DFT results

| formula | symmetry | system | method | remark | result | measured |
|---|---|---|---|---|---|---|
| TiPtS4 | P-3m1 | - | PBE+D3(BJ) | - | a-axis lattice constant 3.477 Å; unit-cell parameter c 10.43 Å | - |
| tetragonal NaLiAsPN4 | I-4 | (100) face, 12.4 Å thick | PET-MAD-S 1.6 (machine-learned potential) | - | surface energy γ 1.89 J/m^2 | - |
| trigonal CSi2 | P3m1 | - | DFT (PBEsol) | - | mean atomic volume 12.6 Å³ per atom | - |
| BiSbTeSe2 | - | sheet | HSE06@PBE | - | calculated bandgap energy 0.96 eV | - |
| WHfSe2Te2 | P-6m2 | Bi substituting for Te, 1 in 8 | PBE+D3(BJ) | - | density of electronic states g(E) within roughly 0.4 eV on either side of the Fermi level 0.431 states/eV per atom | - |
| monoclinic Ga4Te2SeS | Cm | - | HSE06@PBE | - | calculated bandgap energy 1.06 eV | - |
| orthorhombic RbKHgO2 | Cmcm | - | DFT (PBE) | - | conduction-band effective mass 0.80 mₑ | - |
| orthorhombic CoPd | Pmmn | (100) face, 5.3 Å thick | DFT-LDA | doubtful: it includes the strain energy of another functional's geometry | surface energy γ 2.58 J/m^2 | - |
| CaH2O2 | P-3m1 | sheet, 3 layers | vdW-DF-cx | - | IP 4.84 eV | - |
| SrMg3 | P63/mmc | - | PBE+D3(BJ) | doubtful: it includes the strain energy of another functional's geometry | ΔEf 0.00 eV per atom | - |
| wolframite-type MgWO4 | P2/c | - | DFT (PBE) | - | calculated direct gap Eg,dir 3.352 eV | band gap = 4.06 eV (wolframite, direct, optical absorption) |
| orthorhombic Ti2N2ClBr | Pmm2 | sheet, 3-layer | RPBE | doubtful | IP 5.48 eV | - |
| trigonal In3Ga5N8 | P3m1 | Zn_In (site 2 of 3), dopant: Zn, 16.7% | DFT (PBE) | doubtful | total spin magnetic moment of the cell 0.215 μ_B; highest spin moment of any atom 0.119 μ_B | - |
| MoSSe | - | sheet | HSEsol | doubtful | IP 6.47 eV | - |
| monoclinic B12GeC2 | Cm | - | MACE-MPA-0 (machine-learned potential) | - | G_Hill 129.9 GPa; modulus of elasticity (Hill average) 321.1 GPa; highest zone-center phonon frequency of the computed cell 1223 1/cm; Poisson's ratio νH in the Hill approximation 0.236; polycrystalline P-wave velocity 10.94 km s⁻¹; transverse wave speed cT in a polycrystalline solid 6.432 km s⁻¹ | - |
| α-GeSe | Pnma | sheet, 1-layer-thick film | GLLB-SC | - | calculated direct gap Eg,dir 1.861 eV | GeSe (Pnma): smallest direct gap = 1.52 eV (nanostructure, 4 layers, diffuse reflectance) |